DFT results

Q: What does LDA give for Cs2KRuH6 (Fm-3m)?
A: The softest optical mode frequency at q = 0 (negative if unstable) is 68.80 cm⁻¹.

Q: What does r2SCAN give for CdMg2Se2Te (Cmc21) (uniaxial strain ∥ [100]: -2%)?
A: The softest optical mode frequency at q = 0 (negative if unstable) is 41.00 cm⁻¹, the direction-averaged optical dielectric constant is 5.164 and the directionally averaged long-wavelength refractive index is 2.272.

Q: What does optPBE-vdW give for In3AuBa (I4mm)?
A: The softest optical mode frequency at q = 0 (negative if unstable) is 38.11 cm⁻¹.

Q: What does PBEsol give for Cu2NiCa (R3m)?
A: The mean density of states in a window of roughly ±0.2 eV centred on EF is 0.449 states/eV per atom, the mean magnitude of the group velocity on the Fermi surface is 5.580 10⁵ m/s, the G_Hill is 33.45 GPa, the aggregate Young's modulus Y (VRH) is 86.80 GPa, the elastic constant C11 is 183.8 GPa and the elastic constant C12 is 66.20 GPa.

Q: What does PBEsol give for GaFrS2 (C2/c)?
A: The V/N is 31 Å^3/atom.

Task: estimate the LDA result for Cs4ClBr3 (Pm-3m).
Answer: theoretical lowest direct bandgap 4.037 eV

Q: What does vdW-DF3-opt2 give for BN (Fmm2) (remark: without LO-TO splitting)?
A: The top zone-centre optical mode is 1351 cm⁻¹.
Experimentally, BN (hexagonal, AA' stacking, P63/mmc) has a highest zone-centre phonon of 1367 cm⁻¹ (infrared spectroscopy).

Q: What does G0W0+BSE give for SnTi2Ca2O8 (C2/m)?
A: The binding energy of the first direct exciton is 1.121 eV, the photon energy of the first optically allowed exciton resonance is 4.442 eV and the index of refraction at 589 nm (excitons included) is 2.068.